Q: What does r²SCAN+rVV10 give for Ag2BiInTe4 (space group I-42m)?
A: The volume is 35 A^3/atom.

Q: What does DFT (r2SCAN) give for hexagonal CuIn intermetallic (space group P6/mmm)?
A: The volume is 18 A^3/atom.

Task: estimate the r²SCAN+rVV10 result for tetragonal rubidium palladium hydride (RbPdH4) (space group P4/mmm).
Answer: volume 12 A^3/atom

Task: estimate the DFT (r2SCAN) result for Ti4CdInC2 (space group P-6m2).
Answer: volume 15 A^3/atom

Q: What does DFT (r2SCAN) give for orthorhombic lanthanum nickel rhodium germanide (LaNi2Rh2Ge) (space group Cmmm)?
A: The volume is 16 A^3/atom.

Q: What does DFT (r2SCAN) give for Nb3AsTe3 (space group P63/m)?
A: The volume is 24 A^3/atom.

Task: estimate the r²SCAN+rVV10 result for tetragonal YBiOS2 (space group P4/nmm).
Answer: volume 21 A^3/atom

Q: What does r²SCAN+rVV10 give for anti-CdI2-type Ti2O?
A: The volume is 12 A^3/atom.

Task: estimate the hybrid DFT (HSE06) result for tetragonal sodium mercury iodide (Na2HgI4) (space group P-4m2).
Answer: volume 40 A^3/atom

Q: What does r²SCAN+rVV10 give for tetragonal barium telluride (BaTe3) (space group P-421m)?
A: The volume is 35 A^3/atom.

Task: estimate the r²SCAN+rVV10 result for cubic zirconium cadmium nitride (Zr3CdN) (space group Pm-3m).
Answer: volume 18 A^3/atom

Task: estimate the DFT (r2SCAN) result for cubic calcium iridium phosphide (CaIrP) (space group P213).
Answer: volume 20 A^3/atom

Q: What does DFT (r2SCAN) give for cubic ScCuSn intermetallic (space group F-43m)?
A: The volume is 20 A^3/atom.

Task: estimate the r²SCAN+rVV10 result for α-ZrI2 (space group P21/m).
Answer: volume 32 A^3/atom
As measured, ZrI2 (P21/m) has a volume of 31.61 Å³/atom (diffraction).

Task: estimate the DFT (r2SCAN) result for hexagonal lithium niobium nitride (LiNbN2) (space group P63/mmc).
Answer: volume 11 A^3/atom

Q: What does DFT (r2SCAN) give for Li2NiSi (space group F-43m)?
A: The volume is 11 A^3/atom.

Task: estimate the DFT (r2SCAN) result for trigonal copper tin sulfide (Cu2SnS2) (space group P-3m1).
Answer: volume 18 A^3/atom

Q: What does DFT (r2SCAN) give for hexagonal Sc2NS (space group P63/mmc)?
A: The volume is 14 A^3/atom.

Q: What does DFT (r2SCAN) give for Mg2TlGa (space group Fm-3m)?
A: The volume is 21 A^3/atom.

Q: What does DFT (r2SCAN) give for YReB4 (space group Pbam)?
A: The volume is 10 A^3/atom.

Task: estimate the DFT (r2SCAN) result for tetragonal lithium strontium copper hydride (LiSr2CuH6) (space group I4/mmm).
Answer: volume 11 A^3/atom

Q: What does r²SCAN+rVV10 give for RbBr3 (space group P4/mmm)?
A: The volume is 47 A^3/atom.

Q: What does r²SCAN+rVV10 give for monoclinic KBSe2 (space group C2/c)?
A: The volume is 25 A^3/atom.

Q: What does DFT-PBEsol give for orthorhombic LuPb intermetallic (space group Cmcm)?
A: The volume is 27 A^3/atom.